DFT results

[hybrid DFT (HSE06)] orthorhombic CaCl2 in Pnnm: lattice parameter a = 6.416 Å, lattice parameter b = 6.443 Å, unit-cell edge length c = 4.189 Å [lab value: a = 6.261, b = 6.429, c = 4.167 Å (298 K, X-ray powder diffraction, on the paper's own axes)]
[optB88-vdW] monoclinic LiN3 in C2/m: formation enthalpy = -0.24 eV/atom [lab value: formation enthalpy = 2.6 kcal/mol, or 0.0282 eV/atom (298 K)]
[revTPSS] T′-Nd2CuO4 in I4/mmm (remark: the same as without the splitting, since it is a metal in revTPSS): highest Γ-point phonon frequency including LO-TO splitting = 506 cm⁻¹
[HSE06+D3] rhombohedral SnP2S6 in R3: calculated E_g = 2.30 eV [lab value: band gap = 2.3 eV (layered rhombohedral R3, single crystal, UV-Vis-NIR transmission)]